GGA-PBEsol predicts that Hf5O2 (space group C2/c, no. 15) has a resistivity at 300 K of 69.7 μΩ cm.
r²SCAN predicts that Al3Co4Ti (space group I4/mmm, no. 139) has a density of 6.39 g/cm³, an energy above competing phases of 14 meV/atom, a cohesive energy of 4.85 eV/atom and a states at Fermi level of 0.25 per eV per atom.
HSE gives chalcopyrite CuGaS2 (space group I-42d) a calculated least direct gap of 2.15 eV and a calculated band gap with spin-orbit coupling of 2.14 eV. Measurements on it find a band gap of 2.5 eV (10 K, free-exciton photoluminescence) and a band gap of 2.43 eV (chalcopyrite, direct).
Ziman's formula (on r2SCAN's electron-phonon coupling, with PBEsol's spin-orbit correction) predicts that η-Hf3N2 has a rise of the phonon-limited resistivity with temperature at 300 K in r2SCAN, with any correction for spin-orbit coupling of 0.411 % per K.
HSE predicts that AlInAg2Se4 (space group I-4, no. 82) has a calculated least direct gap of 1.60 eV, a density of 5.28 g/cm³ and an energy above competing phases of 1 meV/atom.
evGW0 from r2SCAN gives Bi2TeSe2 (space group Pnma, no. 62) a least direct gap by evGW0 of 1.49 eV. Experiment gives Bi2TeSe2 (alloy, R-3m) a band gap of 0.25 eV (ARPES at 10-80 K).
Boltzmann equation in r2SCAN, with Al's mass set to 69.7 gives Al2SiTe (space group I-42d, no. 122) (temperature: 300, grain: 50, mass of: Al, mass: 69.7) a mean lattice thermal conductivity in grains of 50 nm at 300 K by the Boltzmann equation in r2SCAN, with one element's mass changed of 4.49 W/(m K).
r²SCAN predicts that Rh4Zn3As (space group P4/mmm) has a magnetic moment of 0.00 μB/atom.
r²SCAN gives Zn2Rb2O3 (space group C2/m, no. 12) a volume of 16.5 Å³/atom.
r2SCAN+rVV10 gives Cd5SeS4 (space group Cmc21, no. 36) a density of 4.98 g/cm³, an energy above competing phases of 2 meV/atom and a cohesive energy of 2.94 eV/atom.
r²SCAN gives CdSe (space group P63mc, no. 186) a calculated band gap of 1.06 eV. Experimentally, CdSe (hexagonal, P63mc) has a band gap of 1.74 eV.
GGA-PBEsol gives CoB (space group Pnma, no. 62) (wavelength: 633, thickness: 10) (remark: only rough, in a semimetal) a ratio of the second-greatest to the greatest of the three principal plasma energies of 0.97.
r²SCAN gives anti-NiAs-type RhB a density of 9.34 g/cm³, an energy above competing phases of -64 meV/atom, a cohesive energy of 6.23 eV/atom and a states at Fermi level of 0.13 per eV per atom.
Boltzmann equation in the hybrid HSE06 predicts that NaPtGaO4 (space group Imma) has a share of the lattice thermal conductivity that is tunnelling between modes at 300 K by the Boltzmann equation in HSE06 of 1.41 %, a ratio of the best direction's lattice thermal conductivity to the worst's at 300 K by the Boltzmann equation in HSE06 of 1.61, a lattice thermal conductivity in its worst direction at 300 K by the Boltzmann equation in HSE06 of 17.26 W/(m K), a mean width of the phonons, as a share of their frequency, at 300 K by the Boltzmann equation in HSE06 of 1.19 % and a mean lattice thermal conductivity in HSE06 at 300 K of 21.4 W/(m K).
r2SCAN+U predicts that β-LaSc3(BO3)4 (space group R32) (temperature: 300) has a lattice thermal conductivity in its best direction at 300 K by the Boltzmann equation in r2SCAN+U of 2.84 W/(m K), a mean lattice thermal conductivity with one isotope of each element at 300 K by the Boltzmann equation in r2SCAN+U of 2.84 W/(m K), a share of the heat-carrying phonons' scattering that is by four-phonon collisions at 300 K by the Boltzmann equation in r2SCAN+U of 27.5 %, a free path beyond which half of the heat is carried at 300 K by the Boltzmann equation in r2SCAN+U of 5.0 nm, a lattice thermal conductivity along a at 300 K by the Boltzmann equation in r2SCAN+U of 2.84 W/(m K) and a lattice thermal conductivity along b at 300 K by the Boltzmann equation in r2SCAN+U of 2.84 W/(m K). Experiment gives LaSc3(BO3)4 (monoclinic, C2/c) a thermal conductivity of 3.2 W/(m K) (single crystal, 300 K, undoped).
rev-vdW-DF2 predicts that Ga2Mg2Se5 (space group P-3m1, no. 164) has a volume of 23.7 Å³/atom.